We ran PBEsol on rock-salt NaF [Fm-3m] (-3% uniaxial strain along [110]) and found that its average volume per atom is 12 Å3/atom. Experimentally, unstrained NaF (Fm-3m) has a volume of 12.44 Å³/atom (303 K, diffraction).
When Cu₃AlRh₂O₆ [No. 12] is calculated with PET-OMAD-S (machine-learned potential), the polycrystalline transverse sound velocity is 2.931 km s⁻¹ and the elastic Debye temperature θD is 441.8 K.
We ran PET-MAD-S 1.6 (machine-learned potential) on CdIrSi3 [I4mm] and found that its minimum optical phonon frequency ω_min at the Γ point (imaginary modes negative) is 106.2 cm^-1.
We ran PBE on NbWMo₂ [No. 225] and found that its average volume per atom is 16 Å3/atom.
When calcite CaCO₃ is calculated with PBEsol (remark: without LO-TO splitting), the highest phonon wavenumber at q = 0 (without LO–TO splitting) is 1432 cm^-1. Experimentally, CaCO3 (calcite, R-3c) has a highest zone-centre phonon of 1440 cm⁻¹ (powder, film, micro-Raman).
When ZrTaNb₂N₄ [No. 187] is calculated with PET-OMAD-S (machine-learned potential), the average volume per atom is 11 Å3/atom.
We ran LDA on HfGeO₄ [No. 65] and found that its calculated min. direct gap is 1.486 eV.
We ran PBEsol on CdZnSSe [No. 156] and found that its bulk modulus B is 60 GPa.
We ran PBEsol on WMoB [No. 156] (remark: without LO-TO splitting) and found that its highest phonon wavenumber at q = 0 (without LO–TO splitting) is 699 cm^-1.
We ran PET-OMat-S (machine-learned potential) on InCu₂Sn [No. 187] and found that its minimum optical phonon frequency ω_min at the Γ point (imaginary modes negative) is 104.7 cm^-1.
We ran PBE on ScPb₃Se₄ [No. 221] (remark: doubtful: the cell and its end members may not have kept one structure) and found that its energy relative to the composition-weighted average of ScSe and PbSe in their Fm-3m forms is 145.7 meV atom⁻¹.
When Hg₄Te₃Se [No. 215] is calculated with PBE, the heat of formation is -0.2 eV atom⁻¹.
When RuAu [No. 187] is calculated with r2SCAN, the average DOS within approximately ±0.2 eV of the Fermi level is 1.485 states/eV per atom, the mean magnitude of the group velocity on the Fermi surface is 3.328 10⁵ m/s, the GH is 56.77 GPa, the Young's modulus E in the Hill approximation is 157.3 GPa, the elastic tensor component C11 is 327.2 GPa and the elastic tensor component C12 is 217.0 GPa.
When SbCuS₂ [No. 156] is calculated with revPBE (remark: without LO-TO splitting), the highest phonon wavenumber at q = 0 (without LO–TO splitting) is 293 cm^-1. When SbCuS2 (chalcostibite, Pnma) is measured, the highest zone-centre phonon is 335 cm⁻¹ (film, Raman).
We ran LDA on gamma-TiAl [P4/mmm] (at 8 GPa) (remark: without LO-TO splitting) and found that its highest phonon wavenumber at q = 0 (without LO–TO splitting) is 353 cm^-1.
When ScAlN2 [P4/mmm] (-1% uniaxial strain along [110]) is calculated with PBEsol, the unit-cell edge length a is 3.022 Å, the unit-cell edge length c is 4.322 Å, the density is 4.204 g/cm^3, the average nearest-neighbor distance ⟨dNN⟩ is 2.124 Å, the shortest Sc–X distance (X in the first shell) is 2.124 Å and the distance from Sc to its farthest first-shell neighbor is 2.161 Å.